Simulation summary

With PET-OMat-S (machine-learned potential), we obtain for B2Fe2MnNi [#42] a heat of formation of -0.3 eV per atom.
Calculations on demicheleite-(Br) (BiSBr) [Pnma] (+3.6% uniaxial strain along [010], other dimensions held) with HSE06@PBE yield a theoretical minimum direct band gap of 2.696 eV. When BiSBr (Pnma) is measured, the smallest direct gap is 2.03 eV (film, photothermal deflection spectroscopy).
With r²SCAN, we obtain for D023 ZrAl3 [I4/mmm] (+1.5% biaxial strain in the (001) plane) a near-Fermi-level density of states (DOS, window half-width ≈ 0.2 eV) of 0.264 states/eV per atom, an E_strain of 6.416 meV per atom and a mean in-plane stress (negative in compression) of 3.787 GPa.
Calculations on Br6NaTlZn2 [#25] (pressure: 5 GPa) with HSE06@PBE yield a theoretical minimum direct band gap of 3.783 eV.
Calculations on MnPdAs [P-62m] with PBE yield an average volume per atom of 16 Å3/atom.
With LDA, we obtain for PrAu2Al2 [P4/nmm] a maximum local spin moment of 2.087 Bohr magnetons.
Calculations on AsGa4Sb3 [#160] with PBE yield a heat of formation of -0.2 eV per atom.
Calculations on FeO3Y [#194] (non-spin-polarized) with PBEsol yield a near-Fermi-level density of states (DOS, window half-width ≈ 0.2 eV) of 1.259 states/eV per atom and a ΔE relative to the FM-initialized calculation of 942.8 meV per Fe atom.
With revPBE, we obtain for Mo (pressure: 1.5 GPa) a near-Fermi-level density of states (DOS, window half-width ≈ 0.2 eV) of 0.630 states/eV per atom, an average Fermi velocity of 7.849 10⁵ m/s, a free-carrier plasma energy averaged over all directions of 8.572 eV and a direction-averaged resistivity scaling figure of merit (ρ_0λ) of 6.067 10⁻¹⁶ Ω m². When Mo (Im-3m) is measured, the product of resistivity and mean free path is 7.7 10⁻¹⁶ Ω m² (film, 295 K, by Fuchs' model, Fuchs-Sondheimer fit of resistivity against thickness). When Mo (Im-3m) at ambient pressure is measured, the plasma energy is 7.2 eV (295 K, Drude fit).
With PBE, we obtain for FeMnPd [#107] a near-Fermi-level density of states (DOS, window half-width ≈ 0.4 eV) of 1.151 states/eV per atom and a maximum local spin moment of 2.560 Bohr magnetons.
Calculations on B1 CZr with PET-OMat-S (machine-learned potential) yield a bulk modulus B_0 of 218 GPa. In the lab, it shows a bulk modulus of 223 GPa (rock salt, single crystal, from measured single-crystal elastic constants).
Calculations on AgAl3Ni [#156] with PBE yield a heat of formation of -0.3 eV per atom.
With PET-OMAD-S (machine-learned potential), we obtain for BrI2Tl3 [#123] a bulk modulus B_0 of 22 GPa.
With r2SCAN+D3(BJ), we obtain for Bi2O3 [Fd-3m] (+1% biaxial strain in the (111) plane) a cell length a of 11.23 angstrom, a crystallographic density D_x of 8.730 g/cm^3, an average distance from each atom to its closest neighbor of 2.116 angstrom, a shortest O–neighbor distance in the first coordination shell of 2.115 angstrom, a maximum first-shell O–neighbour separation r_max of 2.117 angstrom and a (111) out-of-plane strain of -0.637 %. In the lab, unstrained Bi2O3 (α (bismite), P21/c) shows a density of 9.371 g/cm³ (298 K, X-ray density).
Calculations on AsBiGaIn [#8] with MACE-MPA-0 (machine-learned potential) yield an average volume per atom of 31 Å3/atom.
With PBEsol, we obtain for LaO6Ti2Y [#123] a near-Fermi-level density of states (DOS, window half-width ≈ 0.2 eV) of 0.387 states/eV per atom.
With Stillinger-Weber (force field), we obtain for CdHgTe2 [#156] an average volume per atom of 34 Å3/atom.
Calculations on MoN2Sr [#129] (pressure: 20 GPa) with PBEsol yield a cell length a of 3.728 angstrom, a c lattice constant of 7.572 angstrom, a crystallographic density D_x of 6.676 g/cm^3, an average distance from each atom to its closest neighbor of 2.016 angstrom and a mean Mo-site bond distance (CN = 5) of 1.981 angstrom.
Calculations on C14 Mn2Zr [#194] with LDA yield an average volume per atom of 13 Å3/atom.
With WC, we obtain for BiCaMg2P [#156] (biaxially strained by +3.6% in the (11-20) plane, cell otherwise fixed) a theoretical minimum direct band gap of 0.262 eV.
With LDA, we obtain for Cr3Mo4N8Ti [#156] a near-Fermi-level density of states (DOS, window half-width ≈ 0.4 eV) of 0.559 states/eV per atom.
Calculations on CdZn5S3Se3 [P3m1] with Stillinger-Weber (force field) (remark: without LO-TO splitting) yield a top zone-centre optical mode of 439 cm⁻¹.
With PBE+D3(BJ), we obtain for BiSbSe3 [#12] a Hill-averaged shear modulus G_H of 24.67 GPa and a Young's modulus (Voigt–Reuss–Hill average) of 61.35 GPa.
With GW (G0W0@PBEsol), we obtain for trigonal F6Li2Zr (+1% isotropic strain within the (0001) plane) a theoretical band gap of 11.0 eV.
Calculations on Cd2O4SnZn [#6] (-2.4% isotropic strain within the (001) plane) with MACE-MPA-0+D3(BJ) (machine-learned potential) yield an E_strain of 5.933 meV per atom and a mean in-plane stress (negative in compression) of -2.580 GPa.
With PBE, we obtain for As2Ga3P [#8] (-1.2% uniaxial strain parallel to [001]) a m_e* of 0.05 m_0.
With MACE-MPA-0 (machine-learned potential), we obtain for AgAuGa2O4 [P-6m2] an average volume per atom of 13 Å3/atom.
With PBEsol, we obtain for Ag2AuSn [Pm] a near-Fermi-level density of states (DOS, window half-width ≈ 0.2 eV) of 0.287 states/eV per atom.
Calculations on CoCuW2 [#123] with PBEsol yield a crystallographic density D_x of 15.45 g/cm^3, an average distance from each atom to its closest neighbor of 2.618 angstrom, a cell length a of 2.660 angstrom, a c lattice constant of 7.449 angstrom and a mean W-site bond distance (CN = 14) of 2.799 angstrom.
Calculations on CdMg2O4Zn [#156] (ordered P3m1 structure with 30% unlike-atom pairs) with PBEsol yield a heat of formation of -2.0 eV per atom.
Calculations on Hf2N2O [#8] (+2.25% shear, axes [010] and [100]) with PBEsol yield a m_h* (harmonic average over directions) of 1.271 m_0, an E_strain of 2.683 meV per atom and a shear stress of 3.283 GPa.
Calculations on hexagonal BN (-0.8% uniaxial strain parallel to [11-20]) with rev-vdW-DF2 yield a m_e* of 0.52 m_0.